Simulation summary

GGA-PBE predicts that Ir6Y2Ca in #141 has a calculated bandgap energy of 0.0 eV.
HSE predicts that LuTlO2 in #166 has a calculated bandgap energy of 1.9 eV.
HSE predicts that CsNaCoI4 in I-4 has a calculated bandgap energy of 3.7 eV.
HSE predicts that Lu2CS in #166 has a calculated bandgap energy of 0.3 eV.
r²SCAN+U predicts that Co3TeCl4 in #24 has a calculated bandgap energy of 2.4 eV.
HSE predicts that CsHSO4 in #2 has a calculated bandgap energy of 7.4 eV.
HSE06+D3 predicts that SO3I2Cl in #12 has a calculated bandgap energy of 1.1 eV.
When InN (F-43m) is measured, the band gap is 0.61 eV (zincblende, direct). r²SCAN+rVV10 gives zinc blende InN a calculated bandgap energy of 0.0 eV.
As measured, Ba2YTaO6 (Fm-3m) has a band gap of 4.6 eV (powder, diffuse reflectance). HSE predicts that Ba2YTaO6 in Fm-3m has a calculated bandgap energy of 5.0 eV.
DD-RSH-CAM with spin-orbit coupling predicts that Ag2TiBr6 in R-3 has a calculated bandgap energy of 2.9 eV.
When TeO2 (amorphous) is measured, the optical gap is 3.44 eV. HSE predicts that TeO2 in Pnma has a calculated bandgap energy of 3.2 eV.
HSE predicts that CsTl2Br3 in P-3m1 has a calculated bandgap energy of 3.9 eV.
GGA-PBE predicts that GaPt3 in #140 has a calculated bandgap energy of 0.0 eV.
r²SCAN predicts that SnAgLiF6 in #7 has a calculated bandgap energy of 3.0 eV.
GGA-PBE gives ZrRb2F6 in #164 a calculated bandgap energy of 6.9 eV.
r²SCAN+U gives ZrVO7P in #160 a calculated bandgap energy of 3.4 eV.